* Cs₂LiNaTe₂ [P4̄m2]: DFT (PBEsol) atomic volume 36.7 A^3/atom
* CsCdSb [P4/nmm]: r2SCAN meta-GGA atomic volume 37.1 A^3/atom
* KNaMg2Si4O10F2 [C2/m], -4.5% uniaxial strain along [100]: r2SCAN meta-GGA atomic volume 11.8 A^3/atom [experiment: unstrained KNaMg2Si4O10F2 (C2/m): volume = 12.02 Å³/atom (diffraction)]
* Sc2ZnSnN4 [Pm]: DFT (PBEsol) (remark: without LO-TO splitting) highest Γ-point phonon frequency 658 1/cm
* AlAsCdSe [R3m]: r2SCAN meta-GGA atomic volume 25.4 A^3/atom
* SrCaZn2Cl8 [I-4], +5.4% shear strain between [001] and [110]: optB88-vdW calculated direct gap Eg,dir 4.348 eV
* 3R-CS₂Ta₂: r2SCAN meta-GGA (remark: doubtful: it includes the strain energy of another functional's geometry) ΔEf -1.09 eV per atom
* Al₂As₃In₃P₂ [R3m]: HSE06 hybrid DFT length of lattice vector a 4.135 Å, unit-cell parameter c 50.83 Å, mass per unit volume 4.534 g/cm³, mean nearest-neighbor separation 2.499 Å, minimum first-shell distance around In 2.542 Å, largest In–ligand distance in the first coordination shell 2.630 Å
* Hg₃SSe₂ [I4̄m2], on the lattice of Cd3SSe2: mTASK calculated bandgap energy 0.00 eV
* I₆Rb₃Y [R3̄]: HSE03 (remark: doubtful) average electron effective mass 2.33 m_0
* Cl₆NS₂Sb [Immm], at 1 GPa: HSE06+D3 calculated bandgap energy 2.80 eV
* CGe₅ [P2₁], +1.5% uniaxial strain along [010]: r2SCAN meta-GGA (remark: without LO-TO splitting) highest Γ-point phonon frequency 547 1/cm
* Cs2ScInTe4 [C2]: r2SCAN meta-GGA ΔEf -1.18 eV per atom
* VCuAl [I4mm]: PET-OMAD-S (machine-learned potential) polycrystalline shear modulus in the Voigt-Reuss-Hill approximation 72.18 GPa, isotropic Young's modulus in the Voigt–Reuss–Hill (VRH) scheme 186.6 GPa, elastic stiffness constant C11 240.9 GPa, elastic stiffness constant C12 77.85 GPa, elastic stiffness constant C13 132.3 GPa, elastic stiffness constant C33 183.9 GPa
* Mo₂N [R3̄m], at 4 GPa: r2SCAN meta-GGA length of lattice vector a 2.869 Å, unit-cell parameter c 14.92 Å, mass per unit volume 9.649 g/cm³, mean nearest-neighbor separation 2.138 Å, minimum first-shell distance around N 2.138 Å, largest N–ligand distance in the first coordination shell 2.138 Å [experiment: Mo2N (phase not stated) at ambient pressure: density = 9.46 g/cm³]
* IrRhPt10 [C2/m], +4.5% biaxial strain in the (001) plane: HSE06 hybrid DFT calculated bandgap energy 0.00 eV
* α-PbO2-type O₂Ti, +1.2% uniaxial strain along [010]: DFT (PBEsol) energy difference ΔE with respect to the unstrained lattice 0.940 meV per atom, axial stress under uniaxial loading (tensile positive) 2.463 GPa
* O₆PbSn₂Sr [R3]: DFT (PBEsol) average electron effective mass 0.63 m_0
* AlAsCdS [R3m], on the lattice of CdAlSbS: AK13 calculated direct gap Eg,dir 2.103 eV
* Cd₂SeTe [P3m1]: vdW-DF3-opt2 (remark: without LO-TO splitting) highest Γ-point phonon frequency 170 1/cm
* IrMo [P4/mmm]: vdW-DF3-opt1 calculated bandgap energy 0.00 eV [experiment: IrMo (Pmma): band gap = 0 eV (a metal, no gap)]
* B₂BaCaO₆Sr [Cm]: r²SCAN+D4 average electron effective mass 0.64 m_0
* Al₃NbTa₂Ti₃W₃ [Imm2]: r2SCAN meta-GGA ΔEf -0.22 eV per atom
* Zr2MoAu [Fm-3m], +3% biaxial strain in the (001) plane: MS-PBEl atomic volume 19.5 A^3/atom